Computed values

In experiments on KTa0.5Nb0.5O3 (alloy), the band gap is 3.6 eV. Within HSE06@PBE, the potassium tantalum niobium oxide K2TaNbO6 [R3m, #160] is found to have a computed bandgap energy of 3.8 eV.

In experiments on unstrained LaTaO4 (Cmc21), the volume is 13.61 Å³/atom (diffraction). Within DFT (PBEsol), LaTaO4 [P2/c] (-0.5% uniaxial strain along [001]) is found to have a volume per atom of 14 Å^3/atom.

Within r2SCAN meta-GGA, the lead titanium tin oxide Pb2TiSnO6 [Pmm2, #25] (-0.5% uniaxial strain along [100]) (remark: doubtful) is found to have a harmonic average of the effective mass of holes over crystal directions of 0.607 m₀.

Within WC, the palladium nickel germanide Pd5NiGe3 [Amm2, #38] is found to have a volume per atom of 14 Å^3/atom.

Within DFT (PBEsol), NbMoCu6 [P-6m2] is found to have an E_f of 0.2 eV/atom.

Within MACE-MPA-0 (machine-learned potential), Pb2ZnSSe2 [Cm, #8] is found to have a K0 of 12 GPa.

Within optB88-vdW, MoReS3Se [P3m1, #156] (-1.5% biaxial strain in the (0001) plane) is found to have a mean density of states in a window of roughly ±0.2 eV centred on EF of 0.335 states/eV per atom.

In experiments on CdAs2 (I4122), a = 7.95, c = 4.68 Å (tetragonal) and the density is 5.8 g/cm³ (tetragonal). the cadmium arsenide CdAs2 [I4_122, #98] was studied in r2SCAN meta-GGA, where its unit-cell edge length a equals 8.051 Å, its c equals 4.712 Å, its density ρ equals 5.703 g cm⁻³, its mean nearest-neighbor separation equals 2.537 Å, its minimum first-shell coordination distance d_min of As equals 2.444 Å and its largest As–ligand distance in the first coordination shell equals 2.724 Å.

Within r2SCAN meta-GGA, intermetallic CuPt [P-6m2, #187] (on the lattice of NiPt) is found to have a ⟨vF⟩ of 7.975 10⁵ m/s.

Within r2SCAN meta-GGA, Ca2AsVO6 [Cmc2_1, #36] is found to have a maximum local spin moment of 1.780 Bohr magnetons.

intermetallic RuIr [P4/mmm, #123] was studied in r2SCAN meta-GGA, where its mean density of states in a window of roughly ±0.2 eV centred on EF equals 0.882 states/eV per atom and its ⟨vF⟩ equals 7.190 10⁵ m/s.

Within DFT (PBEsol), low quartz (SiO2) (-1% biaxial strain in the (0001) plane) is found to have a strain energy per atom of 0.984 meV atom⁻¹ and a mean in-plane stress (negative in compression) of -0.832 GPa.

In the lab, unstrained SnS2 (berndtite, P-3m1) shows a band gap of 2.1 eV. Within B3LYP, 2H-SnS2 [P-3m1] (-1.6% biaxial strain in the (0001) plane) is found to have a computed bandgap energy of 2.6 eV.

InAl7P5As3 [Cm, #8] was studied in PET-OMAD-S (machine-learned potential), where its K0 equals 74 GPa.

the scandium gallium aluminum nitride ScGa2AlN4 [Pm, #6] (-2% uniaxial strain along [010]) was studied in DFT (PBE), where its strain energy per atom equals 3.821 meV atom⁻¹ and its uniaxial stress (tension positive) equals -4.992 GPa.

Within DFT-LDA, the cobalt boride CoB [P6_3/mmc, #194] is found to have a mean density of states in a window of roughly ±0.2 eV centred on EF of 0.193 states/eV per atom and a ⟨vF⟩ of 5.383 10⁵ m/s.